First-principles data

SevenNet-l3i5 (machine-learned potential) gives CaCu2ZrSn2 (space group R3m, #160) a softest optical mode frequency at q = 0 (negative if unstable) of 81.79 cm⁻¹.

RPBE gives Mg3ZnS4 (space group Pm-3m, #221) (-1.5% biaxial strain in the (001) plane) (remark: doubtful) a softest optical mode frequency at q = 0 (negative if unstable) of -58.00 cm⁻¹.

MEAM (force field) gives TiN (-1% uniaxial strain along [001]) a softest optical mode frequency at q = 0 (negative if unstable) of 534.6 cm⁻¹.

PBE gives Ba2AlTaO6 (space group P4/mmm, #123) a softest optical mode frequency at q = 0 (negative if unstable) of 97.94 cm⁻¹.

PBEsol gives theta-TaN (space group P-6m2) a softest optical mode frequency at q = 0 (negative if unstable) of 532.1 cm⁻¹.

MACE-MPA-0 (machine-learned potential) predicts that AgInSb2 (space group P-6m2, #187) has a softest optical mode frequency at q = 0 (negative if unstable) of 32.33 cm⁻¹.

MACE-MPA-0 (machine-learned potential) gives InSnTe2 (space group P4/mmm) a softest optical mode frequency at q = 0 (negative if unstable) of 29.67 cm⁻¹.

PBEsol+D3(BJ) gives InGaS2 (space group R3m) a softest optical mode frequency at q = 0 (negative if unstable) of 56.87 cm⁻¹.

PBEsol gives TiNb2TaC4 (space group P2/m, #10) (+2.4% uniaxial strain along [010]) a softest optical mode frequency at q = 0 (negative if unstable) of 127.3 cm⁻¹.

PBEsol predicts that wurtzite InAs (space group P63mc, #186) (+2.25% shear strain between [1-100] and [11-20]) has a softest optical mode frequency at q = 0 (negative if unstable) of 38.01 cm⁻¹.

PET-OMAD-S (machine-learned potential) predicts that Pt2ZnSn (space group F-43m, #216) (at 12 GPa) has a softest optical mode frequency at q = 0 (negative if unstable) of 120.4 cm⁻¹.

MACE-MPA-0+D3(BJ) (machine-learned potential) gives Li2TaNbO6 (space group Pmm2, #25) a softest optical mode frequency at q = 0 (negative if unstable) of 75.05 cm⁻¹.

GFN1-xTB (tight binding) predicts that 3C-SiC (space group F-43m) (+3% uniaxial strain along [110], other dimensions held) has a softest optical mode frequency at q = 0 (negative if unstable) of 636.0 cm⁻¹.

PET-OMat-S (machine-learned potential) gives In3Ga3Al2As8 (space group P3m1, #156) a softest optical mode frequency at q = 0 (negative if unstable) of 25.70 cm⁻¹.

r2SCAN predicts that gamma TiAl has a softest optical mode frequency at q = 0 (negative if unstable) of 278.6 cm⁻¹.

PBEsol gives SnSi2Ge3 (space group I-4m2, #119) a softest optical mode frequency at q = 0 (negative if unstable) of 57.93 cm⁻¹.

Experimentally, PbSb2O6 (P-31m) has a refractive index of 1.92 (at 589 nm, along c, immersion in Cargille liquids). PBEsol gives rosiaite (PbSb2O6) a softest optical mode frequency at q = 0 (negative if unstable) of 75.09 cm⁻¹, an average high-frequency dielectric constant of 4.559 and a static refractive index n(0) averaged over directions of 2.135.

PBEsol predicts that MgC2 (space group C2/c, #15) has a softest optical mode frequency at q = 0 (negative if unstable) of 106.8 cm⁻¹.

PBE+D3(BJ) gives WMoS2Se2 (space group P-6m2, #187) (+1% uniaxial strain along [1-100]) a softest optical mode frequency at q = 0 (negative if unstable) of 28.98 cm⁻¹.

PBEsol gives marcasite-type NiAs2 (+1.2% uniaxial strain along [010]) a softest optical mode frequency at q = 0 (negative if unstable) of 117.0 cm⁻¹.

MACE-MPA-0 (machine-learned potential) gives HgPbSTe (space group R3m, #160) (remark: doubtful: it relaxed to a cell whose proportions differ from the given one's by over 8%) a softest optical mode frequency at q = 0 (negative if unstable) of 29.50 cm⁻¹.

MACE-MPA-0 (machine-learned potential) gives CuFeTa2O7 (space group C2, #5) a softest optical mode frequency at q = 0 (negative if unstable) of -43.93 cm⁻¹.

MEAM (force field) gives hcp Ir (space group P63/mmc, #194) (+2% biaxial strain in the (0001) plane, other dimensions held) a softest optical mode frequency at q = 0 (negative if unstable) of 141.7 cm⁻¹.

SevenNet-0 (machine-learned potential) predicts that beta-TaNO (space group P21/c, #14) has a softest optical mode frequency at q = 0 (negative if unstable) of 88.26 cm⁻¹.